Simulation summary

r²SCAN run on Sc₆Sb₅Te (space group C2/m, No. 12) finished: calculated density = 5.48 g/cm³, signed distance to the hull of all other phases (positive above) = -3 meV atom⁻¹, cohesive energy = 4.44 eV/atom, total DOS at the Fermi energy = 0.23 per eV per atom
r²SCAN run on fergusonite YNbO4 (space group C2/c) finished: V/N = 12.3 A^3/atom [observed: volume = 12.36 Å³/atom (diffraction)]
r²SCAN run on Ir₂NiTi (space group P4/mmm, No. 123), neutral missing Ti atom, Ti-rich finished: formation enthalpy = 4.94 eV
r2SCAN+rVV10 run on Bi₈Ag₃S₁₃ (space group C2/m, No. 12) finished: elongation of the crystal's equilibrium form = 1.21, equilibrium crystal shape (ECS) flatness = 1.01, dominant facet family's share of the equilibrium crystal shape (ECS) area = 32 %, mean specific surface energy of the Wulff polyhedron = 0.463 J/m2, energy of formation for a particle 5 nanometres in size = -0.266 eV/atom, particle sphericity from the Wulff construction = 0.92
r²SCAN run on IrAgTe₄ (space group P2/m, No. 10) finished: formation energy from the elements = -0.20 eV/atom
r²SCAN run on (100)-oriented B20 SnRh surface finished: ΔE_H₂O* (r2SCAN) = -0.37 eV, ΔE_NH₃* (r2SCAN) = -0.73 eV, r²SCAN relative adsorption energy ΔΔE_ads(H₂O − NH₃) = 0.363 eV
r²SCAN run on AlV₄C₃ MAX phase (space group P6₃/mmc, No. 194) finished: elongation of the crystal's equilibrium form = 1.21, equilibrium crystal shape (ECS) flatness = 1, dominant facet family's share of the equilibrium crystal shape (ECS) area = 43 %, mean specific surface energy of the Wulff polyhedron = 2.359 J/m2, energy of formation for a particle 5 nanometres in size = -0.407 eV/atom, particle sphericity from the Wulff construction = 0.92
r²SCAN run on Hf3CS3 (space group I4132) finished: theoretical electronic band gap = 0.00 eV
r²SCAN run on (011̄8)-oriented Fe₇Sc₃B₂ surface (space group R3̄m, No. 166) finished: surface energy = 2.35 J/m2
r2SCAN+rVV10 run on (201̄)-oriented GeI₂Cl surface (space group C2/m, No. 12) finished: surface energy = 0.10 J/m2
G0W0 from r2SCAN (with r2SCAN's spin-orbit coupling added) run on GaCd₃SbTe₃ (space group R3m, No. 160) finished: theoretical lowest direct G₀W₀ quasiparticle gap including SOC = 0.85 eV, theoretical offset of the smallest direct gap above the band gap in G0W0 with SOC = 0.00 eV
r2SCAN+rVV10 run on BaMgF4 (space group Cmcm) finished: formation energy from the elements = -4.06 eV/atom